crystal, symmetry, case, functional, remark, low-frequency dielectric constant, measured
zinc cadmium tin oxide (ZnCdSn3O8), Cm, -, DFT (PBEsol), doubtful, 11.6, -
cadmium tin sulfide (Cd3SnS4), I-42m, -, DFT (r2SCAN), -, 13.3, -
lanthanum zirconium tantalum oxide (LaZrTaO6), P-31c, on the lattice of LaTiTaO6, DFT (PBEsol), -, 22.5, -
cesium sodium indium chloride (CsNa2InCl6), R3, -, DFT (r2SCAN), -, 7.0, -
CdMgSSe, Pmc2_1, -, DFT (PBEsol), -, 8.4, -
alpha-zinc pyrovanadate, C2/c, +3% biaxial strain in the (001) plane, DFT (PBEsol), -, 10.5, "unstrained Zn2V2O7 (C2/c): static permittivity = 9.67 (polycrystal, microwave dielectric measurement)"
lutetium scandium aluminum oxide (LuSc2AlO6), R3, -, DFT (PBEsol), -, 17.6, -
bismuth orthophosphate, Cmcm, -, r2SCAN+D4, -, 72.7, -
Sb2SiO5, Cmc21, -, DFT (r2SCAN), doubtful: it relaxed to a cell whose proportions differ from the given one's by over 8%, 22.2, -
cesium sodium indium hydride (Cs2NaInH6), Fm-3m, at 1.5 GPa, DFT (r2SCAN), -, 8.9, -
Mg3V2O8, Cmce, -0.5% biaxial strain in the (001) plane, DFT (PBEsol), -, 9.3, "unstrained Mg3V2O8 (Cmce): static permittivity = 7.9 (ceramic, microwave frequency, sintered at 950 C)"
bismuth gallium fluoride (BiGaF6), R-3, on the lattice of BiInF6, DFT (r2SCAN), -, 9.2, -
Zn6S2TeSe3, P1, -0.75% uniaxial strain along [001], DFT (r2SCAN), -, 9.5, -
strontium monoaluminate, Pnma, at 2.5 GPa, DFT (r2SCAN), -, 11.9, -
SnC, P42/mnm, "+1% uniaxial strain along [001], other dimensions held", DFT (PBEsol), doubtful, 13.3, -
GeO6Pb3, R-3, on the lattice of Pb3SnO6, DFT (r2SCAN), doubtful, 77.9, -
ordered Sn0.5Si0.5Se2, I-4, -, DFT (PBEsol), -, 11.0, -
GeHf2Mg2O8, C2, -, DFT (PBEsol), -, 15.7, -
Cs4Pt2S2SeTe, Cm, at 4 GPa, DFT (r2SCAN), -, 8.5, -
MgZn2O3, Cc, -, DFT (PBEsol), -, 8.3, -
B2CO, I-42d, -, DFT (PBEsol), -, 12.0, -
scandium indium aluminum nitride (Sc2InAl2N5), R-3m, -, DFT (PBEsol), -, 33.1, -
beryllium cadmium zinc sulfide (BeCd2Zn2S5), Imm2, -, DFT (r2SCAN), -, 9.0, -
francium indium selenide (FrInSe2), R-3m, -, DFT (PBEsol), doubtful, 16.4, -